Calculated properties

Calculations on L10 TiGa (no spin) with r2SCAN meta-GGA yield a ΔEf of -0.53 eV/atom.
Calculations on CaMo₂O₄ (I-4m2) with r2SCANh yield a ΔEf of -2.23 eV/atom.
With r2SCAN meta-GGA, we obtain for Pd₆AuZn (Fm-3m) a ΔEf of -0.19 eV/atom.
Calculations on LaCO (C2/m) with HSE06 hybrid DFT yield a ΔEf of -2.00 eV/atom. Measurements on it find a formation enthalpy of -1339 kJ/mol for La2O2C2 (CO equilibrium pressure over La2O3 + C).
Calculations on HfTaBe₄ (P6/mmm) with r2SCAN meta-GGA yield a ΔEf of -0.22 eV/atom.
Calculations on Ca3Bi2Te6 (R-3m) with vdW-DF-cx yield a ΔEf of -1.01 eV/atom.
With r2SCAN+rVV10, we obtain for ordered Mg₀.₅Hg₀.₅S (P-4m2) a ΔEf of -0.92 eV/atom.
Calculations on Cs3In2Br7 (I4/mmm) with r2SCAN meta-GGA yield a ΔEf of -1.51 eV/atom.